PbGeSSe (Pm, monoclinic) (+2.4% biaxial strain in the (001) plane) was studied in PBE0, where its calculated smallest direct gap equals 1.998 eV.
Within r2SCAN+rVV10, CaHf2O5 (Cmcm) (+1.5% biaxial strain in the (001) plane) is found to have a calculated smallest direct gap of 5.121 eV.
Within DFT (r2SCAN), NaInW$_2$O$_8$ (P2, monoclinic) (on the lattice of CuInW2O8) is found to have a calculated smallest direct gap of 3.622 eV.
Within HSE06@PBE, LaYAl2O6 (R32) (-2.4% biaxial strain in the (0001) plane) is found to have a calculated smallest direct gap of 6.475 eV.
SOD-MgO was studied in GW (G0W0@PBE), where its calculated smallest direct gap equals 5.104 eV. As measured, MgO (magnesia, Fm-3m) has a band gap of 7.8 eV.
Sc$_2$GaAlO$_6$ (P$\bar{6}$m2, hexagonal) (-3% biaxial strain in the (0001) plane) was studied in GW (G0W0@PBE), where its calculated smallest direct gap equals 5.666 eV.
Within HSE06@PBE, In$_2$GaP$_3$ (P3m1, trigonal) (+1% biaxial strain in the (0001) plane) is found to have a calculated smallest direct gap of 1.238 eV.
InVC$_2$ (P6$_3$mc, hexagonal) was studied in hybrid DFT (HSE06), where its calculated smallest direct gap equals 1.237 eV.
ZnSnO3 (C2/m) was studied in GLLB-SC, where its calculated smallest direct gap equals 2.568 eV. Experimentally, ZnSnO3 (R-3) has an optical gap of 3.7 eV (at an unstated temperature, by optical absorption).
Within HSE06@PBE, monoclinic In₈TeSeS₆ (Cm) ((010) biaxial strain, ε = -1.5%) is found to have a calculated smallest direct gap of 2.014 eV.
Within TPSS, In$_4$AlAs$_5$ (R3m, rhombohedral) (+4.5% shear strain between [0001] and [1-100]) (remark: doubtful: the gap is so narrow that the bands may be crossed or inverted) is found to have a calculated smallest direct gap of 0.094 eV.
Within DFT (PBEsol), cubic BaSnO$_3$ is found to have a calculated smallest direct gap of 1.216 eV. Experimentally, it has a smallest direct gap of 3.1 eV (cubic perovskite, single crystal, optical transmission).
LiAsF$_6$ (R$\bar{3}$, rhombohedral) (+1.12% shear strain between [11-20] and [1-100]) was studied in hybrid DFT (HSE06), where its calculated smallest direct gap equals 7.558 eV.
MgGeN$_2$ (P3m1, trigonal) (+3% biaxial strain in the (0001) plane) was studied in PBE0, where its calculated smallest direct gap equals 1.750 eV. In experiments on MgGeN2 (Pna21), the band gap is 4.28 eV (film, optical transmittance).
Within DFT (PBEsol), AlSbO$_4$ (P3$_1$21, trigonal) (on the lattice of AlAsO4) is found to have a calculated smallest direct gap of 2.513 eV.
NaBiSSe (I41md) (-1.5% biaxial strain in the (110) plane, other dimensions held) was studied in HSE06@PBE, where its calculated smallest direct gap equals 1.125 eV.
zinc blende ZnS (F$\bar{4}$3m, cubic) was studied in revTPSS, where its calculated smallest direct gap equals 2.284 eV. Experiment gives ZnS (F-43m) a band gap of 3.6 eV (sphalerite).
GeBi$_4$Te$_7$ (P$\bar{3}$m1, trigonal) (+1% biaxial strain in the (0001) plane, other dimensions held) was studied in rev-vdW-DF2, where its calculated smallest direct gap equals 0.381 eV. Experiment gives unstrained GeBi4Te7 (layered, alternating Bi2Te3 quintuple and GeBi2Te4 septuple layers, PbBi4Te7 type, P-3m1) a band gap of 0.17 eV (single crystal, 23 K, ARPES).
Sr$_3$CaF$_8$ (Pm$\bar{3}$m, cubic) was studied in DFT (PBE), where its calculated smallest direct gap equals 6.752 eV.
A sheet of Hf$_3$S$_4$Se$_2$ (+1.5% biaxial strain in its plane) was studied in HSE06@PBE, where its calculated smallest direct gap equals 2.196 eV.
Within AM05, GaAl$_2$AsSb$_2$ (P3m1, trigonal) (remark: doubtful: the gap is so narrow that the bands may be crossed or inverted) is found to have a calculated smallest direct gap of 0.025 eV.
Within DFT (PBEsol), Zn5S3Se2 (R3m) (+1.5% shear strain between [11-20] and [1-100]) is found to have a calculated smallest direct gap of 1.369 eV.
ZrPtS4 (P-3m1) was studied in HSE06@PBE, where its calculated smallest direct gap equals 2.038 eV.
CdZn$_5$O$_6$ (P31m, trigonal) was studied in DFT (PBE), where its calculated smallest direct gap equals 0.446 eV.